First-principles data

Al₂In₃N₃As₂ (space group Cm), neutral interstitial fluorine atom (Fᵢ), 30-atom supercell
functional: HSE06 hybrid DFT
DOS near E_F (about ±0.4 eV): 0.050 states/eV per atom

In₃Sc₂(100) surface (space group P4/m), film 3.5 angstroms in thickness
functional: HISS
remark: doubtful: it includes the strain energy of another functional's geometry
surface energy σ: 1.15 J/m²

PdTiPt₂SiGe (space group P4mm)
functional: DFT (PBEsol)
volume per atom: 15.3 Å^3/atom

Al₃AgFe₂(101) surface (space group P4/mmm), film 10.9 angstroms in thickness
functional: DFT (PBEsol)
avg. NN distance r_NN: 2.442 Å
film thickness t from the outermost nuclear positions: 9.957 Å
min. internuclear distance: 2.265 Å

IrNdP(110) surface (space group I4₁md), film 4.3 angstroms in thickness
functional: DFT (PBEsol)
DOS near E_F (about ±0.2 eV): 1.585 states/eV per atom
DOS spin polarization near E_F: 86.11 %
maximum atom-resolved spin moment: 3.212 μ_B

AlCuSeTe(010) surface (space group Cc), film 16.3 angstroms in thickness
functional: HISS
computed E_g (direct): 2.817 eV

Pd3Bi2S2 (space group C2/m)
functional: r2SCAN meta-GGA
DOS near E_F (about ±0.4 eV): 0.299 states/eV per atom

germanium monoxide, substitutional aluminum impurity at the germanium site (Al_{Ge}) in a sheet, 12.5% Al substitution
functional: DFT (PBEsol)
remark: doubtful
electron affinity χ: 3.43 eV

ZnCaSi₂N₄ (space group I4̄)
functional: r2SCAN meta-GGA
formation energy: -1.07 eV/atom

Ru₄VGe₃ (space group I4/mmm), neutral vanadium antisite on the ruthenium site, 32-atom supercell
functional: r2SCAN meta-GGA
remark: doubtful
average outward displacement of the defect's nearest neighbors: -0.033 Å
maximum displacement of a host atom from its unrelaxed position: 0.134 Å

Cu₂USi₂ (space group I4/mmm)
functional: PBEsol+SOC
DOS near E_F (about ±0.2 eV): 1.404 states/eV per atom
maximum atom-resolved spin moment: 1.712 μ_B
maximum absolute local orbital moment: 2.115 μ_B
measured: ordered moment = 2 μB (for U, neutron powder diffraction)

MnCo5 (space group P4/mmm)
functional: SevenNet-0 (machine-learned potential)
elastic stiffness constant C44: 103.2 GPa
Poisson's ratio (Voigt–Reuss–Hill average): 0.251
longitudinal acoustic velocity (polycrystalline average): 4.997 km s⁻¹
shear sound speed (polycrystalline): 2.882 km s⁻¹
θ_D from the mean sound velocity: 434.8 K

FeScC₂ (space group P4/nmm), substitutional molybdenum impurity at the iron site (Mo_{Fe}), on 1 of 8 sublattice sites
functional: GAM
remark: doubtful: it includes the strain energy of another functional's geometry
energy of substitution: 1.25 eV

In₃Te(112̄0) surface (space group R3̄m), film 8.2 angstroms in thickness
functional: r2SCAN meta-GGA
avg. NN distance r_NN: 3.014 Å
film thickness t from the outermost nuclear positions: 6.828 Å
min. internuclear distance: 2.951 Å

Ni₄MnSi₄Ge₂ (space group C2)
functional: MACE-MPA-0 (machine-learned potential)
bulk modulus K: 130 GPa

La6SiP2S3 (space group C2/m), neutral S vacancy (site 2 of 2), 36-atom cell, from the pure elements
functional: DFT (PBEsol)
remark: doubtful: it relaxed to a cell whose proportions differ from the given one's by over 8%
formation energy: 4.89 eV